First-principles data

YInAl2N4 in P4/mmm, same cell size and shape as ScInAl2N4; DFT-PBE; calculated E_g 0.72 eV
MnCrGa2 in Fm-3m; DFT-PBE; magnetic moment 1.07 μ_B/atom
In2GaPAs2 in P3m1; SevenNet-l3i5 (machine-learned potential); min. optical phonon freq. at Γ (imag. as negative) 52.91 1/cm
Cd3S2Se in C2; PBE+D3(BJ) (remark: doubtful); average nearest-neighbor distance 2.557 Å; unit-cell edge length a 6.922 Å; cell length b 3.974 Å; c-axis length 9.605 Å; mean distance d_avg of the 2 nearest atoms from the Cd site 2.575 Å
AsSbSe2Te in R3m; HSE06@PBE (remark: doubtful: the k-points may have missed a band edge, or a crossing of bands); calculated direct gap E_g,dir 0.540 eV
tetragonal BaTiO3 in P4mm; DFT-PBE; E_form -3.10 eV/atom [measured: formation enthalpy -1660 kJ/mol (298 K, Barin's thermochemical tables)]
CsGeI3 in P4/mbm; r2SCAN+rVV10 (remark: doubtful: it includes the strain energy of another functional's geometry); E_form -1.15 eV/atom
Na4SnS4 in P-42_1c; DFT-PBE; unit-cell edge length a 7.940 Å; c-axis length 6.996 Å; density 2.552 g/cc; average nearest-neighbor distance 2.601 Å; d_min(S–first shell) 2.429 Å; longest S–neighbour distance in the first coordination sphere 2.429 Å [measured: a = 7.837, c = 6.95 Å (tetragonal, X-ray diffraction), density 2.64 g/cm³ (tetragonal, directly measured)]
Fe3N4 in Fd-3m; DFT-PBE; calculated E_g 0.00 eV
SnSi4C2Ge3 in Cm, biaxially strained by +1% in the (001) plane; GFN1-xTB (tight binding); volume 18.4 Å³/atom
LaB6 in Pm-3m; DFT-PBE; volume 10.2 Å³/atom [measured: volume 10.26 Å³/atom (diffraction)]
Rb4RhAuC4 in P-3m1; DFT-PBE; E_form 0.07 eV/atom
hexagonal BN, biaxially strained by -3% in the (0001) plane; rev-vdW-DF2; calculated E_g 3.74 eV [measured: unstrained BN (hexagonal, P63/mmc): band gap 6.4 eV (approximate)]
cubic perovskite KNiF3 in Pm-3m, +1.5% biaxial strain in the (001) plane, other dimensions held; DFT (r2SCAN) (remark: not the ground state); largest local magnetic moment (spin contribution) 1.802 μB; strain energy 3.019 meV/atom; mean in-plane stress σ_∥ (positive = tensile) 3.006 GPa [measured: unstrained KNiF3 (perovskite, Pm-3m): ordered moment 2.2 μB (for Ni)]
LuIn3 in Pm-3m; PET-OMAD-S (machine-learned potential); compression modulus 63 GPa
Ba2CdB6O12 in R-3; HSE06@PBE; calculated direct gap E_g,dir 6.379 eV
rhombohedral Sb in R-3m, sheared by +2.25% between the [0001] and [1-100] axes; DFT-PBEsol (remark: without LO-TO splitting); highest phonon wavenumber at q = 0 (without LO–TO splitting) 137 1/cm [measured: unstrained Sb (R-3m): highest zone-centre phonon 155.8 cm⁻¹ (single crystal, 7 K, femtosecond pump-probe reflectivity)]
Ba3MgSn4O12 in Pmm2; DFT-PBEsol; density 6.573 g/cc; average nearest-neighbor distance 2.143 Å; unit-cell edge length a 5.783 Å; cell length b 8.144 Å; c-axis length 5.918 Å; mean distance d_avg of the 12 nearest atoms from the Mg site 2.810 Å
2H-SnS2 in P-3m1, sheared by +3.6% between the [1-100] and [0001] axes; GW (G₀W₀@PBE); calculated direct gap E_g,dir 2.479 eV [measured: unstrained SnS2 (CdI2 type (C6), P-3m1): smallest direct gap 2.88 eV (direct transition, optical absorption)]
YScAlN3 in Imm2; DFT (r2SCAN) (remark: doubtful); m_e* 0.33 mₑ
ZrVN2 in P4/mmm, [110] axis strained uniaxially by +1.5%; DFT-PBEsol; mean density of states in a window of roughly ±0.2 eV centred on E_F 0.750 states/eV per atom; average electron speed at the Fermi level 4.113 10⁵ m/s; degree of spin polarisation around E_F 36.62 %; largest local magnetic moment (spin contribution) 0.781 μB; strain energy 3.637 meV/atom; uniaxial normal stress (compression negative) 7.287 GPa
K2ClBr in R-3m, [11-20] axis strained uniaxially by +3%; SevenNet-l3i5+D3(BJ) (machine-learned potential); volume 33.3 Å³/atom
Ba2TiSnO6 in Fm-3m; DFT-PBEsol; volume 13.3 Å³/atom
HfMoS4 in P-6m2; optB88-vdW (remark: doubtful: it includes the strain energy of another functional's geometry); E_form -1.26 eV/atom
BaNCTeCl in P21/m, +2.4% biaxial strain in the (100) plane; HSE06@PBE; calculated E_g 3.66 eV
In2GaAs3 in P3m1, same cell size and shape as In2GaSb3; DFT (r2SCAN); calculated E_g 0.00 eV
rhombohedral BiFeO3 in R3c, +1% biaxial strain in the (0001) plane; DFT-PBE; lattice strain perpendicular to the (0001) planes -0.691 %
Sn3SSeTe in P3m1; DFT (LDA); min. optical phonon freq. at Γ (imag. as negative) 49.81 1/cm
cubic VO; DFT (LDA) (remark: not the ground state; doubtful); E_form -1.85 eV/atom [measured: formation enthalpy -431.8 kJ/mol (face-centred cubic, 298 K)]
InGa3Al2N6 in Cm; DFT (r2SCAN); m_e* 0.21 mₑ
TaIrO4 in P2_1/c; DFT-PBEsol (remark: without LO-TO splitting); highest phonon wavenumber at q = 0 (without LO–TO splitting) 723 1/cm
cubic perovskite CsCdF3 in Pm-3m, -1% biaxial strain in the (001) plane; DFT (r2SCAN); density 5.629 g/cc; average nearest-neighbor distance 2.413 Å; d_min(Cd–first shell) 2.221 Å; longest Cd–neighbour distance in the first coordination sphere 2.259 Å; lattice strain perpendicular to the (001) planes 0.682 % [measured: unstrained CsCdF3 (perovskite (cubic), Pm-3m): density 5.639 g/cm³ (298 K, X-ray)]